Simulation summary

According to HSE06+D3, TlCl<sub>2</sub>Br (No. 8) has a V/N of 31 Å^3/atom.
According to SCAN, CaSnS<sub>2</sub> (No. 123) has a V/N of 24 Å^3/atom.
At the GAM level, ordered In<sub>2.5</sub>Ga<sub>0.5</sub>AsBi<sub>2</sub> (No. 5) (keeping the In<sub>5</sub>GaAs<sub>2</sub>Sb<sub>4</sub> lattice) shows a D(E) averaged from about 0.4 eV below to about 0.4 eV above E<sub>F</sub> of 0.117 states/eV per atom.
When N2 (Pa-3) is measured, the optical gap is 8.5 eV (film, 6 K, VUV absorption). According to rev-vdW-DF2, N (Cmcm) (+3% uniaxial strain along [010]) has a calculated bandgap energy of 7.1 eV.
At the DFT-PBEsol level, CuGePAs (R3m) shows an elastic stiffness constant C<sub>13</sub> of 49.98 GPa, an elastic stiffness constant C<sub>33</sub> of 143.7 GPa, an elastic stiffness constant C<sub>44</sub> of 28.35 GPa, a ħω_p (directional average) of 4.108 eV, an intraband plasma frequency ω<sub>p</sub> (E ∥ ab) of 4.494 eV and a free-carrier plasma energy in the c direction of 3.201 eV.
At the DFT-PBEsol level, SrIrRhSe<sub>6</sub> (No. 149) shows a D(E) averaged from about 0.2 eV below to about 0.2 eV above E<sub>F</sub> of 0.377 states/eV per atom, a Hill shear modulus of 21.38 GPa, a Young's modulus E in the Hill approximation of 58.60 GPa, an elastic stiffness constant C<sub>11</sub> of 124.0 GPa, an elastic stiffness constant C<sub>12</sub> of 78.24 GPa and an elastic stiffness constant C<sub>13</sub> of 54.90 GPa.
According to BLYP, body-centered cubic V (+1.5% strain along [111], no Poisson relaxation) has a ρλ figure of merit for basal-plane transport of 3.577 10⁻¹⁶ Ω m², a bulk resistivity × MFP, c direction of 3.503 10⁻¹⁶ Ω m², a strain energy per atom of 1.950 meV/atom and a σ (uniaxial, tension positive) of 2.220 GPa.
At the DFT (LDA) level, Ca3MgCu2 (P4/mmm) shows a V/N of 24 Å^3/atom.
At the vdW-DF-cx level, C<sub>2</sub>Si<sub>3</sub> (No. 8) (remark: doubtful) shows a D(E) averaged from about 0.2 eV below to about 0.2 eV above E<sub>F</sub> of 0.220 states/eV per atom.
At the PET-OMat-S (machine-learned potential) level, Mg<sub>2</sub>TaIn (No. 123) (remark: without LO-TO splitting) shows a top zone-centre optical mode of 289 cm⁻¹.
At the DFT-r2SCAN level, La<sub>6</sub>MoO<sub>12</sub> (No. 148) shows a calculated bandgap energy of 2.8 eV.
At the BLYP level, ZnLaPt (No. 129) shows a D(E) averaged from about 0.2 eV below to about 0.2 eV above E<sub>F</sub> of 0.647 states/eV per atom.